Computed values

beta-K2SO4-type thallium selenate | hybrid DFT (HSE06) | theoretical band gap 4.72 eV
RaIBr in Pnma | HSE06 with spin-orbit coupling | theoretical band gap 4.37 eV
MnTaO3F in P21 | r2SCAN+U | theoretical band gap 2.71 eV
CaCdO2 in P4/mmm | hybrid DFT (HSE06) | theoretical band gap 1.79 eV; vs experiment: Cd0.5Ca0.5O (alloy, Fm-3m): optical gap 2.83 eV
cesium hexafluoroantimonate (CsSbF6) in R-3 | hybrid DFT (HSE06) | theoretical band gap 7.88 eV
Bi2CaTe4 in R-3m | HSE06 with spin-orbit coupling | theoretical band gap 0.20 eV
FeAgRb2Cl6 in Fm-3m | PBE0 | theoretical band gap 3.00 eV
N2H4S6Cl8 in C2 | r2SCAN+rVV10 | theoretical band gap 2.41 eV
Os3Si4As3 in Im-3m | hybrid DFT (HSE06) | theoretical band gap 1.00 eV
potassium metatitanate (K2TiO3) in Cmcm | hybrid DFT (HSE06) | theoretical band gap 5.28 eV
In3TlTe6 in Cm | hybrid DFT (HSE06) | theoretical band gap 1.23 eV
IrOsYSi in F-43m | hybrid DFT (HSE06) | theoretical band gap 0.66 eV
Pb2MgTeO6 in R-3 | hybrid DFT (HSE06) | theoretical band gap 4.18 eV
La2InGa2 in Pbam | DFT (r2SCAN) | theoretical band gap 0.00 eV
YLaO2I2 in Pmma | HSE06+D3 | theoretical band gap 4.53 eV
NeLiBr in P6_3mc | hybrid DFT (HSE06) | theoretical band gap 6.01 eV
CaCrF6 in R-3 | DFT (r2SCAN) | theoretical band gap 0.72 eV
Ba2Mn2Sb2O in P63/mmc | r2SCAN+rVV10 | theoretical band gap 0.93 eV; vs experiment: band gap 0.59 eV (single crystal, transport gap)
Zn6K3Sb4As2 in I4/mmm | r2SCAN+rVV10 | theoretical band gap 0.00 eV
HfPbTl2S4 in P2/m | r2SCAN+rVV10 | theoretical band gap 0.36 eV
TlVMo3S8 in P63/mmc | r2SCAN+rVV10 | theoretical band gap 1.07 eV
V2Nb2SrO11 in Cm | DFT (r2SCAN) | theoretical band gap 2.73 eV; vs experiment: band gap 2.01 eV (powder, UV-vis diffuse reflectance)
Mn2O5P in C2/c | hybrid DFT (HSE06) | theoretical band gap 2.24 eV
MgNiGe in Cmcm | DFT (r2SCAN) | theoretical band gap 0.00 eV